Ru2Si [#62] | GGA-PBEsol | energy of formation: -0.43 eV per atom
Ag2As2S3TeSe2 [#8] | r²SCAN (remark: doubtful: it includes the strain energy of another functional's geometry) | energy of formation: -0.01 eV per atom
PtNiSi [#156] | RPBE (remark: doubtful: it includes the strain energy of another functional's geometry) | energy of formation: -0.47 eV per atom
ZrTiInC [#187] | GGA-PBEsol | energy of formation: -0.74 eV per atom
MgSnGe2O4, two-dimensional structure | GGA-PBEsol | energy of formation: -1.40 eV per atom
AlB4N5 [#160] | PET-OMat-S (machine-learned potential) | energy of formation: -1.06 eV per atom
In3Se2S, two-dimensional structure | PET-OMAD-S (machine-learned potential) | energy of formation: -0.48 eV per atom
Mo2SeS3, two-dimensional structure | LDA | energy of formation: -0.97 eV per atom
cubic cadmium telluride | PET-OMAD-S+D3(BJ) (machine-learned potential) | energy of formation: -0.27 eV per atom [experiment: formation enthalpy = -92 kJ/mol (298 K)]
Bi3SbTe6 [#6] | r2SCAN+D3(BJ) (remark: doubtful: it includes the strain energy of another functional's geometry) | energy of formation: -0.22 eV per atom
Ti3SnS8 [#164] | r2SCAN+rVV10 | energy of formation: -1.27 eV per atom
W2MoGe2Si4 [#12] | GGA-PBEsol | energy of formation: -0.35 eV per atom
Hf2SnSiO8 [I-4m2] | r²SCAN | energy of formation: -2.97 eV per atom
Mg5ZnO6 [#157] | GGA-PBE | energy of formation: -2.46 eV per atom
TiAlGa2O6 [#146] | optB88-vdW (remark: doubtful: it includes the strain energy of another functional's geometry) | energy of formation: -2.70 eV per atom
Mg2Sc2AlGaO8 [#6] | rSCAN (remark: doubtful: it includes the strain energy of another functional's geometry) | energy of formation: -3.23 eV per atom
CuPt-ordered InGaP2 | MACE-MPA-0 (machine-learned potential) | energy of formation: -0.17 eV per atom
HfVN2 [P-6m2] | GGA-PBEsol | energy of formation: -1.39 eV per atom
NiBr2 (nickel(II) bromide) [#166] | PET-OMat-S+D3(BJ) (machine-learned potential) | energy of formation: -0.64 eV per atom [experiment: formation enthalpy = -212.1 kJ/mol, or -0.7328 eV/atom (298 K)]
ZnGeHf2O6 [R3] | r²SCAN (remark: doubtful: it includes the strain energy of another functional's geometry) | energy of formation: -2.74 eV per atom
In3GaTe4 [#63] | GGA-PBE | energy of formation: -0.29 eV per atom
Pb2SSe [#166] | GGA-PBEsol | energy of formation: -0.54 eV per atom
Ca2Ti2MnO8 [C2/m] | r²SCAN (remark: doubtful: it includes the strain energy of another functional's geometry) | energy of formation: -3.13 eV per atom
In2SeS [#187] | LDA | energy of formation: -0.53 eV per atom
NbWMoS6 [#8] | vdW-DF-C09 (remark: doubtful: it includes the strain energy of another functional's geometry) | energy of formation: -1.18 eV per atom
Fe2CoPd [#63] | optB88-vdW (remark: doubtful: it includes the strain energy of another functional's geometry) | energy of formation: 0.06 eV per atom
Na2AgIn3S6 [#12] | PET-OMat-S (machine-learned potential) | energy of formation: -0.71 eV per atom
La3Rh3Sn2Sb [Amm2] | GGA-PBEsol | energy of formation: -0.94 eV per atom
HfZrO4 (HZO) [#19] | LAK (remark: doubtful: it includes the strain energy of another functional's geometry) | energy of formation: -3.87 eV per atom
Ca2Pb3SnSb2 [#115] | PET-OMat-S (machine-learned potential) | energy of formation: -0.36 eV per atom
PdPb2 [#140] | GGA-PBEsol | energy of formation: -0.22 eV per atom
InGa3As4 [#156] | PET-OMAD-S+D3(BJ) (machine-learned potential) | energy of formation: -0.21 eV per atom